Formula & Space group & Case & experimental value & Functional & Remark & Result \\
\hline
C$_{26}$H$_{18}$N$_{4}$Ni & Cmc2$_{1}$ & at 6 GPa & C26H18N4Ni (Cmc21) at ambient pressure: volume = 9.38 Å³/atom (150 K, diffraction) & DFT (LDA) & - & volume 7.1 Å³ per atom \\
zirconium iridium silicide ZrIr$_{2}$Si$_{2}$ & I4/mmm & - & - & SevenNet-l3i5 (machine-learned potential) & - & shear modulus (Hill average) 68.98 GPa; Young's modulus (Hill average) 187.5 GPa; elastic constant C11 305.5 GPa; elastic constant C12 190.4 GPa; elastic constant C13 158.2 GPa; elastic constant C33 375.5 GPa \\
gallium tantalum niobium oxide Ga$_{2}$TaNbO$_{8}$ & Cmmm & at 6 GPa & - & B3LYP & - & calculated band gap 3.61 eV \\
iron nickel silicide Fe$_{3}$NiSi$_{4}$ & R3 & - & - & SevenNet-l3i5 (machine-learned potential) & - & volume 11.1 Å³ per atom \\
In2Cu2BiSb & P-4m2 & at 2 GPa & - & DFT-PBEsol & - & volume 21.8 Å³ per atom \\
platinum silicide Pt$_{3}$Si & Pm$\bar{3}$m & - & - & DFT-r2SCAN & - & calculated band gap 0.00 eV \\
B$_{5}$GaN$_{4}$P$_{2}$ & P$\bar{6}$m2 & - & - & RPA@r2SCAN & - & formation energy 0.13 eV per atom \\
Hf-Pd-Ni-Al compound Hf$_{2}$PdNi$_{3}$Al$_{2}$ & P3m1 & - & - & DFT-r2SCAN & - & lattice constant a 4.097 Å; lattice constant c 8.155 Å; density 9.711 g/cm³; mean distance to the nearest neighbour 2.503 Å; shortest distance from Al to its first shell of neighbours 2.440 Å; longest distance from Al to its first shell of neighbours 2.521 Å \\
C$_{3}$H$_{12}$GaN & R3m & - & volume = 9.78 Å³/atom (150 K, diffraction) & SevenNet-0+D3(BJ) (machine-learned potential) & - & volume 9.2 Å³ per atom \\
Ti-Ni-Cu compound TiNi$_{4}$Cu$_{5}$ & P4/mmm & in the TiNi$_{4}$Al$_{5}$ lattice & - & DFT-PBEsol & - & density of states within about 0.2 eV of the Fermi level 1.396 states/eV per atom; largest spin moment on one atom 0.048 μB \\
Sr4Sc2C & I41/amd & - & - & WC & - & density of states within about 0.4 eV of the Fermi level 1.987 states/eV per atom \\
CoPt3 & Pm-3m & +1% biaxial strain in the (110) plane & unstrained CoPt3 (Pm-3m): volume = 14.06 Å³/atom (diffraction) & DFT-r2SCAN & doubtful: the cells may be in different spin or electronic states, so their differences needn't come from the stated change & volume 14.6 Å³ per atom \\